compound	symmetry	method	remark	cell volume per atom [Å³/atom]	experiment
orthorhombic ordered Ga0.8Al0.2As	No. 44	r2SCAN	-	22.8	-
cubic Nb (niobium metal)	No. 227	LDA	-	18.2	Nb (Im-3m): volume 18.56 Å³/atom (diffraction)
tetragonal PaCl4 (protactinium tetrachloride)	No. 141	r2SCAN	-	26.7	volume 26.25 Å³/atom (diffraction)
tetragonal Ti3Co5Al2	No. 123	SevenNet-0 (machine-learned potential)	-	12.7	-
chalcopyrite (copper iron sulfide)	-	PBEsol	not the ground state; doubtful	15.8	volume 18.22 Å³/atom (diffraction)
orthorhombic In3GaSc2P6	No. 21	r2SCAN	-	24.9	-
tetragonal ZrTa2N	No. 129	PET-OMat-S (machine-learned potential)	-	15.5	-
high-temperature barium metasilicate	-	PBEsol	-	15.9	-
rhombohedral MnIr2Al4	No. 166	r2SCAN	-	14.9	-
Cu2Ag3	C2/m	MACE-MPA-0 (machine-learned potential)	-	15.7	-
K3NbSe2Te2	Fmm2	HSE06	-	37.1	-
tetragonal MnCo4Ni4	No. 139	PET-OMat-S (machine-learned potential)	-	11.0	-